{"compound": "monoclinic ordered NbAs0.5P0.5", "space_group": "Pc", "method": "PBEsol", "shortest interatomic distance d_min [Å]": 2.536}
{"compound": "orthorhombic Cd2 Mg1 Te3", "space_group": "Imm2", "system": "(010) facet, thickness t = 20.6 Å", "method": "PBE+D3", "remark": "doubtful: it includes the strain energy of another functional's geometry", "surface energy per unit area [J m-2]": 0.35}
{"compound": "rhombohedral Cr3 Li2 O8 Te1", "space_group": "R-3m", "system": "Mn_Cr, substitution level 1/6", "method": "PBEsol", "lattice parameter a [Å]": 5.870, "c-axis lattice parameter [Å]": 15.29, "average bond length at the dopant site (6 nearest neighbors) [Å]": 2.030, "volumetric strain based on volume per atom [%]": 0.693}
{"compound": "trigonal Mo1 Se3 Te1 W1", "space_group": "P3m1", "system": "Se_W^{0}, 24-atom supercell, elemental reference states", "method": "MACE-MPA-0 (machine-learned potential)", "remark": "doubtful: it includes the strain energy of another functional's geometry", "ΔE_f [eV]": 2.98}
{"compound": "triclinic Al1 Ga5 P6", "space_group": "P1", "method": "revPBE", "calculated widest DOS gap near the Fermi level E_F [eV]": 1.743, "calculated gap between the highest occupied and lowest unoccupied levels [eV]": 1.743}
{"compound": "AlInGa2O6", "space_group": "P-3m1", "method": "MACE-MPA-0 (machine-learned potential)", "average volume per atom [Å^3/atom]": 11.0}
{"compound": "2H-WSe2", "space_group": "P6_3/mmc", "system": "O_i^{0}, 24-atom supercell", "method": "PBE+D3(BJ)", "greatest distance moved by any host atom [Å]": 0.097}
{"compound": "rocksalt LaP", "space_group": "Fm-3m", "system": "(001) facet, thickness t = 9.1 Å", "method": "PBE", "surface energy per unit area [J m-2]": 0.60}
{"compound": "MnP-type PdGe", "space_group": "Pnma", "system": "(010) surface, 5.4 Å film", "method": "PBE", "work function φ [eV]": 4.20}
{"compound": "wurtzite AlN", "space_group": "P63mc", "system": "(10-10) surface, 16.3 Å film", "method": "PBE", "electron affinity [eV]": 2.92, "experiment": "AlN (P63mc): electron affinity 1.9 eV"}
{"compound": "tetragonal ordered HgSe0.8Te0.2", "space_group": "I-4m2", "method": "Stillinger-Weber (force field)", "average volume per atom [Å^3/atom]": 29.2}
{"compound": "monoclinic Au1 Na1 O2", "space_group": "C2/m", "system": "(100) facet, thickness t = 6.0 Å", "method": "PBE", "electron affinity [eV]": 4.55}
{"compound": "rhombohedral S2 Tl1 Y1", "space_group": "R-3m", "system": "(11-20) facet, thickness t = 4.0 Å", "method": "LDA", "remark": "doubtful: it includes the strain energy of another functional's geometry", "surface energy per unit area [J m-2]": 0.62}
{"compound": "rhombohedral ordered TiCl1.5Br1.5", "space_group": "R3", "system": "two-dimensional structure, 1 layer thick", "method": "optB88-vdW", "net magnetic moment μ [Bohr magnetons per atom]": 0.25}
{"compound": "ZrSnSe2S2", "space_group": "P2/m", "system": "sheet, 3 layers", "method": "PBE+D3(BJ)", "mean distance to the closest neighbouring atom [Å]": 2.584, "thickness excluding van der Waals radii [Å]": 15.01, "average spacing between adjacent layers [Å]": 5.947}
{"compound": "hexagonal C2 Cr1 Mo3 N2", "space_group": "P-6m2", "method": "SevenNet-l3i5 (machine-learned potential)", "remark": "without LO-TO splitting", "top zone-centre optical mode [cm-1]": 753}
{"compound": "α-cristobalite SiO2", "space_group": "P41212", "system": "(001) surface, 8.8 Å film", "method": "HSE06@PBE", "VBM depth below vacuum [eV]": 9.45, "experiment": "SiO2 (amorphous): ionisation energy 9.4 eV"}
{"compound": "TaSe2", "space_group": "P63/mmc", "system": "sheet, 2 layers", "method": "PBE+D3(BJ)", "energy of cleavage [J m-2]": 0.57}
{"compound": "wolframite-type ScTaO4", "space_group": "P2/c", "system": "(010) surface, 11.3 Å film", "method": "PBEsol", "electron affinity [eV]": 3.02}
{"compound": "monoclinic Ge1 Si1 W1", "space_group": "C2/m", "system": "V_Si^{0}, 36-atom supercell, elemental reference states", "method": "PBEsol", "ΔE_f [eV]": 2.46}
{"compound": "monoclinic B1 N2 Sc1", "space_group": "C2/m", "system": "(001) facet, thickness t = 4.9 Å", "method": "PBE", "surface energy per unit area [J m-2]": 0.37}
{"compound": "monoclinic Ge1 N4 Si2", "space_group": "P2_1/m", "system": "(010) facet, thickness t = 6.0 Å", "method": "PBE", "VBM depth below vacuum [eV]": 6.15}
{"compound": "Na6O2BrCl", "space_group": "Fm-3m", "system": "neutral Br vacancy, 40-atom cell", "method": "r²SCAN", "average nearest-neighbor outward relaxation at the defect site [Å]": 0.006, "greatest distance moved by any host atom [Å]": 0.015}
{"compound": "tetragonal ordered Zr0.5Ti0.5O2", "space_group": "I-4m2", "system": "(100) facet, thickness t = 3.9 Å", "method": "PBEsol", "electron affinity [eV]": 3.70}
{"compound": "argutite (GeO2)", "system": "(100) facet, thickness t = 4.4 Å", "method": "PBE+D3(BJ)", "surface energy per unit area [J m-2]": 1.10}
{"compound": "orthorhombic Mo1 Ta1 Zr1", "space_group": "Cmmm", "system": "(010) facet, thickness t = 13.9 Å", "method": "WC", "remark": "doubtful: it includes the strain energy of another functional's geometry", "surface energy per unit area [J m-2]": 1.95}
{"compound": "Cs4SnPb3Cl12", "space_group": "Im-3m", "method": "PBEsol", "hole eff. mass (directional harmonic avg.) [mₑ]": 0.149}
{"compound": "α-SnSe", "space_group": "Pnma", "system": "sheet, 3 layers", "method": "WC", "calculated electronic band gap [eV]": 0.73, "experiment": "SnSe (alpha phase, Pnma): band gap 1.4 eV (few layers, film, 6 layers, 4.2 K, scanning tunneling spectroscopy)"}
{"compound": "Cd2SnGeO6", "space_group": "R3", "system": "neutral Ge vacancy, 40-atom cell", "method": "r²SCAN", "calculated widest DOS gap near the Fermi level E_F [eV]": 1.659, "calculated gap between the highest occupied and lowest unoccupied levels [eV]": 0.091}
{"compound": "monoclinic ordered Ge0.5Si2.5N4", "space_group": "Pm", "system": "V_Si^{0} (site 2 of 5), 28-atom supercell", "method": "r²SCAN", "total spin moment per cell [μ_B]": 4, "largest atomic spin magnetic moment [μ_B]": 0.740}
{"compound": "trigonal Nb1 Se1 Te1", "space_group": "P3m1", "method": "PBE+D3(BJ)", "remark": "doubtful", "density of electronic states g(E) within roughly 0.4 eV on either side of the Fermi level [states/eV per atom]": 0.751}
{"compound": "rocksalt MnO", "space_group": "Fm-3m", "system": "(110) facet, thickness t = 6.3 Å", "method": "PBE", "remark": "not the ground state", "surface energy per unit area [J m-2]": 1.11}